Calculated properties

When monoclinic ordered Cd$_{0.8}$Zn$_{0.2}$Te(010) (No. 8) (6.8 Å film) is calculated with hybrid DFT (HSE06), the computed min. direct gap is 2.308 eV. As measured, bulk Cd0.8Zn0.2Te (alloy, F-43m) has a band gap of 1.57 eV (300 K, optical transmission cut-on).